Task: estimate the PBEsol result for LiHgTe [Pnma].
Answer: mass density 7.970 g cm⁻³, mean NN distance 2.846 Å, a-axis lattice constant 7.850 Å, length of lattice vector b 4.475 Å, c 7.951 Å and average Hg-site bond length (16 nearest neighbors) 3.505 Å

Task: estimate the PBE+D3(BJ) result for B2NSb [Amm2].
Answer: mass density 4.876 g cm⁻³, mean NN distance 1.632 Å, a-axis lattice constant 2.842 Å, length of lattice vector b 6.483 Å, c 5.819 Å and average Sb-site bond length (3 nearest neighbors) 2.157 Å

Q: What does PBEsol give for NbTaSrLi2S7 [Cmmm]?
A: The mass density is 4.229 g cm⁻³, the mean NN distance is 2.467 Å, the a-axis lattice constant is 6.857 Å, the length of lattice vector b is 20.05 Å, the c is 6.852 Å and the average S-site bond length (first coordination sphere) is 2.424 Å.

Task: estimate the PBEsol result for Hf2RuTiO8 [C222].
Answer: mass density 6.897 g cm⁻³, mean NN distance 1.981 Å, a-axis lattice constant 5.534 Å, length of lattice vector b 9.961 Å, c 5.537 Å and average Ru-site bond length (6 nearest neighbors) 1.996 Å

Task: estimate the PBE result for LuBe2N2Cl [P-6m2].
Answer: mass density 6.168 g cm⁻³, mean NN distance 1.993 Å, a-axis lattice constant 3.090 Å, c 8.352 Å and average Lu-site bond length (6 nearest neighbors) 2.334 Å

Task: estimate the LDA result for GaAl2InS6 [R3].
Answer: mass density 3.967 g cm⁻³, mean NN distance 2.384 Å, a-axis lattice constant 6.145 Å, c 16.55 Å and average S-site bond length (first coordination sphere) 2.430 Å

Task: estimate the LDA result for SnZrSrBaO6 [Pmmm].
Answer: mass density 6.411 g cm⁻³, mean NN distance 2.210 Å, a-axis lattice constant 4.114 Å, length of lattice vector b 5.774 Å, c 5.789 Å and average Sn-site bond length (6 nearest neighbors) 2.041 Å

Q: What does PBEsol give for ordered AlSb0.25As0.75 [P3m1]?
A: The mass density is 3.864 g cm⁻³, the mean NN distance is 2.488 Å, the a-axis lattice constant is 4.091 Å and the average Al-site bond length (4 nearest neighbors) is 2.514 Å.

Task: estimate the PBE result for CuAu-type copper indium telluride.
Answer: mass density 5.746 g cm⁻³, mean NN distance 2.674 Å, a-axis lattice constant 4.467 Å, c 6.280 Å and minimum nearest-neighbour distance for Cu 2.613 Å
In experiments on CuInTe2 (chalcopyrite, I-42d), the density is 6.1 g/cm³.

Task: estimate the PBEsol result for CoZn [Pm-3m].
Answer: mass density 9.074 g cm⁻³, mean NN distance 2.454 Å, a-axis lattice constant 2.833 Å and average Co-site bond length (8 nearest neighbors) 2.454 Å

Q: What does PBEsol give for CoMnS [P-43m]?
A: The mass density is 6.091 g cm⁻³, the mean NN distance is 2.296 Å and the a-axis lattice constant is 5.419 Å.

Q: What does PBE give for CaIn2Al2 [Imm2]?
A: The mass density is 4.310 g cm⁻³, the mean NN distance is 2.851 Å, the a-axis lattice constant is 4.390 Å, the length of lattice vector b is 4.848 Å, the c is 11.72 Å and the average Ca-site bond length (16 nearest neighbors) is 3.631 Å.

Task: estimate the PBEsol result for InSbAlAs3 [Imm2].
Answer: mass density 4.825 g cm⁻³, mean NN distance 2.581 Å, a-axis lattice constant 4.191 Å, length of lattice vector b 4.267 Å, c 18.79 Å and average Sb-site bond length (4 nearest neighbors) 2.788 Å

Task: estimate the r2SCAN result for AlSi2NbO8 [I-4m2].
Answer: mass density 4.342 g cm⁻³, mean NN distance 1.678 Å, a-axis lattice constant 6.236 Å, c 5.980 Å and average Al-site bond length (8 nearest neighbors) 2.107 Å

Task: estimate the PBE result for Sc3AlO6 [R3].
Answer: mass density 3.899 g cm⁻³, mean NN distance 1.986 Å, a-axis lattice constant 5.224 Å, c 13.94 Å and average Al-site bond length (6 nearest neighbors) 1.961 Å

Q: What does PBE give for CuO2 [Fd-3m] (-2% biaxial strain in the (001) plane)?
A: The mass density is 4.442 g cm⁻³, the mean NN distance is 1.903 Å, the shortest Cu nearest-neighbour distance is 1.903 Å, the d_max from Cu to its first coordination shell is 2.051 Å and the strain along the (001) plane normal is 4.933 %.

Q: What does PBE+D3(BJ) give for As2CO5 [Imm2]?
A: The mass density is 4.318 g cm⁻³, the mean NN distance is 1.635 Å, the a-axis lattice constant is 3.113 Å, the length of lattice vector b is 4.509 Å, the c is 13.25 Å and the average As-site bond length (first coordination sphere) is 2.198 Å.

Task: estimate the r2SCAN result for ScH2F [P4/mmm].
Answer: mass density 1.809 g cm⁻³, mean NN distance 1.957 Å, a-axis lattice constant 3.877 Å, c 4.029 Å and average Sc-site bond length (4 nearest neighbors) 1.938 Å

Task: estimate the r2SCAN result for titania-II.
Answer: mass density 4.307 g cm⁻³, mean NN distance 1.881 Å, a-axis lattice constant 4.549 Å, length of lattice vector b 5.516 Å, c 4.909 Å and average Ti-site bond length (6 nearest neighbors) 1.973 Å
In the lab, it shows a density of 4.37 g/cm³ (srilankite) and a = 4.531, b = 5.501, c = 4.906 Å (powder, on the paper's own axes).

Task: estimate the PBEsol result for disodium sulfide (Na2S) [Pnma].
Answer: mass density 2.051 g cm⁻³, mean NN distance 2.773 Å, a-axis lattice constant 7.081 Å, length of lattice vector b 4.281 Å, c 8.338 Å and average Na-site bond length (first coordination sphere) 2.821 Å
Measurements on Na2S (cubic, Fm-3m) find a density of 1.856 g/cm³ (287 K).

Q: What does rev-vdW-DF2 give for Zr4S2SeTe5 [Pm]?
A: The mass density is 5.646 g cm⁻³, the mean NN distance is 2.722 Å, the a-axis lattice constant is 6.541 Å, the length of lattice vector b is 3.795 Å, the c is 13.58 Å and the β angle of the conventional unit cell is 90.32 degrees.

Task: estimate the r2SCAN result for strontium iodide (SrI2) [Fm-3m] (+1.5% biaxial strain in the (001) plane).
Answer: mass density 4.251 g cm⁻³, mean NN distance 3.512 Å, shortest I nearest-neighbour distance 3.512 Å, d_max from I to its first coordination shell 3.512 Å and strain along the (001) plane normal -0.498 %
Measurements on unstrained SrI2 (Pbca) find a density of 4549 kg/m³ (298 K).

Q: What does PBEsol give for NiCoPt2 [I-4m2]?
A: The mass density is 16.32 g cm⁻³, the mean NN distance is 2.608 Å, the a-axis lattice constant is 3.689 Å, the c is 7.593 Å and the average Pt-site bond length (12 nearest neighbors) is 2.634 Å.

Q: What does PBEsol give for Sn2AlInO6 [R3]?
A: The mass density is 6.402 g cm⁻³, the mean NN distance is 2.008 Å, the a-axis lattice constant is 5.441 Å, the c is 14.42 Å and the average In-site bond length (3 nearest neighbors) is 2.142 Å.

Q: What does PBEsol give for ordered Ge0.25Sn0.75O2 [P2/m]?
A: The mass density is 6.734 g cm⁻³, the mean NN distance is 1.991 Å, the a-axis lattice constant is 4.671 Å, the length of lattice vector b is 3.135 Å, the c is 9.376 Å and the β angle of the conventional unit cell is 90.57 degrees.

Task: estimate the PBE result for YGaAl4N6 [Cm].
Answer: mass density 4.061 g cm⁻³, mean NN distance 1.927 Å, a-axis lattice constant 17.07 Å, length of lattice vector b 3.245 Å, c 5.177 Å and β angle of the conventional unit cell 90.59 degrees

Q: What does PBEsol give for aluminium oxide (Al2O3) [R-3]?
A: The mass density is 3.763 g cm⁻³, the mean NN distance is 1.854 Å, the a-axis lattice constant is 4.816 Å, the c is 13.44 Å and the minimum nearest-neighbour distance for Al is 1.837 Å.
Measurements on Al2O3 (phase not stated) find a density of 3.98 g/cm³ (single crystal, whisker).

Q: What does rVV10 give for PbGeSe2 [P-6m2]?
A: The mass density is 5.274 g cm⁻³, the mean NN distance is 2.732 Å, the a-axis lattice constant is 3.947 Å, the c is 20.44 Å and the average Pb-site bond length (4 nearest neighbors) is 3.041 Å.

Task: estimate the r2SCAN result for B33 NiHf [Cmcm].
Answer: mass density 12.40 g cm⁻³, mean NN distance 2.621 Å, a-axis lattice constant 3.209 Å, length of lattice vector b 9.804 Å, c 4.038 Å and average Hf-site bond length (7 nearest neighbors) 2.669 Å
As measured, NiHf (Cmcm) has a = 3.202, b = 9.758, c = 4.095 Å (polycrystal, 295 K, X-ray diffraction, on the paper's own axes).

Task: estimate the PBEsol result for ordered Sc0.5Al0.5N [C2/m].
Answer: mass density 4.199 g cm⁻³, mean NN distance 2.105 Å, a-axis lattice constant 15.72 Å, length of lattice vector b 3.027 Å, c 5.271 Å and β angle of the conventional unit cell 109.1 degrees

Task: estimate the r2SCAN result for K2PbF6 [Fm-3m].
Answer: mass density 4.288 g cm⁻³, mean NN distance 2.282 Å, a-axis lattice constant 8.521 Å and average Pb-site bond length (6 nearest neighbors) 2.073 Å

Task: estimate the PBEsol result for ZrCuAl4 [Cmme].
Answer: mass density 4.259 g cm⁻³, mean NN distance 2.566 Å, a-axis lattice constant 5.231 Å, length of lattice vector b 8.046 Å, c 9.735 Å and average Zr-site bond length (2 nearest neighbors) 2.616 Å